Simulation summary

| crystal | symmetry | functional | magnetic moment per atom [μB/atom] | observed |
|---|---|---|---|---|
| Li2CoO2 | I41/acd, #142 | r²SCAN+U | 0.00 | - |
| LaScHfO5 | P21, #4 | r²SCAN | 0.00 | - |
| CrFe2P3 | Pnma, #62 | r²SCAN | 0.00 | - |
| InZr3N5 | C2/m, #12 | r²SCAN | 0.00 | - |
| BiNbO4 | Cmcm, #63 | r²SCAN+rVV10 | 0.00 | - |
| CrRuO4 | Cmmm | r²SCANh | 0.00 | - |
| antiperovskite Fe3NiN | - | r²SCAN | 1.77 | saturation moment per atom 1.43 μB (powder) |
| ScPtGe2As5 | P1 | r²SCAN+rVV10 | 0.00 | - |
| Co2IrB | Cmcm, #63 | r²SCAN | 0.86 | - |
| GeWTe3 | P312, #149 | r²SCAN+rVV10 | 0.00 | - |
| YMnO4 | I41/amd, #141 | r²SCAN | 0.00 | - |
| CdNi2O4 | I41/amd, #141 | r²SCAN+U | 0.29 | - |
| Li2MoTe3 | Amm2, #38 | r²SCAN | 0.00 | - |
| NaZnFeO3 | Cc, #9 | r²SCAN | 0.00 | - |
| Ti4Cu8Al3Sb | Pm-3m, #221 | r²SCAN | 0.00 | - |
| hexagonal WC | P-6m2 | r²SCAN | 0.00 | - |